Computed values

MoTe₂, two-dimensional crystal | HSE03 | ionisation energy: 5.1 eV
TaSe2, sheet, -2% uniaxial strain in its plane, at right angles to a shortest lattice vector | PW91 | average DOS within approximately ±0.2 eV of the Fermi level: 0.792 states/eV per atom
Ba₂CoMoO₆ (Fm3̄m) | GGA-PBEsol | average DOS within approximately ±0.2 eV of the Fermi level: 0.454 states/eV per atom | spin polarization near the Fermi level: -100 % | maximum local spin moment: 2.579 Bohr magnetons; vs measured: ordered moment 2 μB (for Co, 4 K, neutron diffraction)
Ca₆MgTl (R3̄m), -3% biaxial strain parallel to (0001) | r²SCAN | average DOS within approximately ±0.2 eV of the Fermi level: 0.709 states/eV per atom | strain energy per atom: 12.56 meV/atom | average in-plane stress (tensile positive): -1.899 GPa
fcc Ni | GGA-PBE (remark: doubtful) | D_calc: 8.942 g/cm3; vs measured: density 8.91 g/cm³ (fc cubic, 293 K)
B₂NiTi₂ (Cmcm) | GGA-PBE | magnetic moment per atom: 0.0 μB/atom
GeSSe (P3m1) | r²SCAN+rVV10 (remark: without LO-TO splitting) | top zone-centre optical mode: 363 cm-1
AlMo₂NaO₈ (P2) | PET-MAD-S 1.6 (machine-learned potential) | volume per atom: 11 A^3/atom; vs measured: AlMo2NaO8 (C2/c): volume 14.07 Å³/atom (diffraction)
AsBrNa₄ (I4/mmm), -2% biaxial strain parallel to (001) | vdW-DF-C09 | strain energy per atom: 3.154 meV/atom | average in-plane stress (tensile positive): -0.912 GPa
In2GaSe4 (P3m1), on the lattice of In2GaS4 | vdW-DF-C09 | average DOS within approximately ±0.2 eV of the Fermi level: 0.432 states/eV per atom
O₆Pb₂TiZr (Pmm2), -2.25% biaxial strain parallel to (001) | SCAN (remark: doubtful) | directional harmonic mean hole mass ⟨1/mh*⟩⁻¹: 0.517 m_e
HfNi₄Si₄Zr (Cmmm) | GGA-PBEsol | average DOS within approximately ±0.2 eV of the Fermi level: 0.533 states/eV per atom
NbSe₄W, two-dimensional crystal | DFT-LDA | work function Φ: 5.6 eV
Al₂HfO₆Sr (P4/mmm) | GGA-PBEsol (remark: doubtful) | directional harmonic mean hole mass ⟨1/mh*⟩⁻¹: 0.819 m_e
O₆SeSn₃ (P1̄), +1.6% biaxial strain parallel to (001) | HSE06@PBE | calculated direct band gap: 2.847 eV
Ba₂FeNbO₆ (Amm2), -1.6% biaxial strain parallel to (001) | GGA-PBE | volume per atom: 13 A^3/atom
Ni₃PtSi₄Ti₄ (Pm), +1.2% biaxial strain parallel to (001) | GGA-PBEsol | volume per atom: 13 A^3/atom
Co4HfZrSi4 (Cmmm) | GGA-PBEsol | a: 5.228 angstrom | unit-cell edge length b: 9.552 angstrom | cell length c: 5.228 angstrom | D_calc: 7.858 g/cm3 | mean nearest-neighbour distance: 2.346 angstrom | shortest bond length from Hf to its first coordination sphere: 2.861 angstrom
AgCuPt (P3m1) | EAM (force field) | volume per atom: 14 A^3/atom
α-CdSO4 (Pmn21) | r²SCAN (remark: doubtful) | directional harmonic mean hole mass ⟨1/mh*⟩⁻¹: 5.715 m_e
MoAl3 (I4/mmm) | r²SCAN | average DOS within approximately ±0.2 eV of the Fermi level: 0.674 states/eV per atom | Fermi-surface average of vF: 3.579 10⁵ m/s
Br₃Ti, two-dimensional crystal, +1.5% uniaxial strain along the shortest lattice vector, other dimensions fixed | GGA-PBEsol | mean nearest-neighbour distance: 2.529 angstrom | vertical distance between the top and bottom atoms: 3.061 angstrom | shortest bond length from Br to its first coordination sphere: 2.511 angstrom | longest Br bond length in the first coordination shell: 2.583 angstrom
N₂TiZr (P3̄m1) | GGA-PBE | formation enthalpy: -1.4 eV atom⁻¹
CdMgS₂ (R3̄m), -0.75% biaxial strain parallel to (0001) | DFT-LDA | directional harmonic mean hole mass ⟨1/mh*⟩⁻¹: 0.700 m_e | strain energy per atom: 1.016 meV/atom | average in-plane stress (tensile positive): -1.192 GPa